According to DFT (r2SCAN), simple cubic Ge [Pm-3m, #221] has a ν (Hill average) of 0.333, a longitudinal wave velocity of the polycrystalline aggregate of 4.342 km s⁻¹, a transverse acoustic velocity v_T in polycrystalline form of 2.174 km s⁻¹ and a θ_D^el of 271.3 K. In the lab, Ge (Fd-3m) shows a longitudinal speed of sound of 5400 m/s (low frequency) and a transverse speed of sound of 3.18 km/s (298 K, quasi-isotropic). In the lab, Ge (diamond, Fd-3m) shows a Poisson's ratio of 0.27 (300 K). In the lab, Ge (phase not stated) shows a Debye temperature of 374 K (listed as high-temperature value).
At the PW91 level, orthorhombic ZrSi2O6 [C222, #21] shows a calculated VBM–CBM gap of 5.16 eV.
At the GFN1-xTB (tight binding) level, rutile-type RuO2 shows a minimum optical phonon frequency ω_min at the Γ point (imaginary modes negative) of 155.9 1/cm.
According to DFT (PBEsol), tetragonal WReO6 [P4/mmm, #123] has a cell parameter a of 5.357 angstrom, a unit-cell parameter c of 3.786 angstrom, a density ρ of 7.123 g/cc, a mean nearest-neighbour distance of 1.884 angstrom and a longest O–X distance (X = first-shell neighbor) of 1.909 angstrom.
According to r2SCAN+D3(BJ)-ATM, SnSi3O8 [Immm] has a transverse acoustic velocity v_T in polycrystalline form of 5.606 km s⁻¹ and a θ_D^el of 897.5 K.
At the revPBE level, rhombohedral LuNbO2 [R-3m, #166] shows a D(E) averaged from about 0.2 eV below to about 0.2 eV above E_F of 0.409 states/eV per atom and an avg. Fermi velocity v_F of 5.964 10⁵ m/s.
At the DFT (PBEsol) level, orthorhombic Cu2MnSnSe4 [Pmm2, #25] shows a D(E) averaged from about 0.4 eV below to about 0.4 eV above E_F of 0.313 states/eV per atom, a spin polarisation in the vicinity of the Fermi level of 19.29 %, a largest single-site spin moment (m_max) of 4.442 μ_B and an energy difference ΔE with respect to the I-42m ordered configuration of 21.67 meV/atom.
At the DFT (PBEsol) level, rhombohedral NaAgClBr [R3m, #160] (+0.75% biaxial strain in the (0001) plane) (remark: without LO-TO splitting) shows a highest phonon wavenumber at q = 0 (without LO–TO splitting) of 165 1/cm.
According to SevenNet-0 (machine-learned potential), HgZnSe2 [P3m1] has a heat of formation of -0.44 eV per atom.
According to DFT (PBEsol), tetragonal Eu2ZrTiO6 [P4/mmm, #123] has an average volume per atom of 12.9 Å3/atom.
At the DFT (PBEsol) level, nitratine (NaNO3) [R-3c] shows an average volume per atom of 12.4 Å3/atom. Experimentally, it has a volume of 12.48 Å³/atom (293 K, diffraction).
At the PET-MAD-S 1.6 (machine-learned potential) level, orthorhombic Cd3PSb [Pmm2, #25] shows an average volume per atom of 26.9 Å3/atom.
According to DFT (PBE), Sc2PtPd [Fm-3m] has an average volume per atom of 18.1 Å3/atom.
According to DFT (PBEsol), monoclinic NaOH [P2_1/m, #11] (+1% biaxial strain in the (001) plane) has an average volume per atom of 10.5 Å3/atom. Measurements on unstrained NaOH (P21/m) find a volume of 10.98 Å³/atom (diffraction).
At the PBE+D3(BJ) level, ZnHgH3F [Amm2] shows an average volume per atom of 12.4 Å3/atom.
According to PBE+D3(BJ), trigonal HfZrS3Se [P3m1, #156] (+3.6% biaxial strain in the (0001) plane, other dimensions held) has a mean nearest-neighbour distance of 2.597 angstrom, a shortest bond length from Se to its first coordination sphere of 2.712 angstrom and a longest Se–X distance (X = first-shell neighbor) of 2.712 angstrom.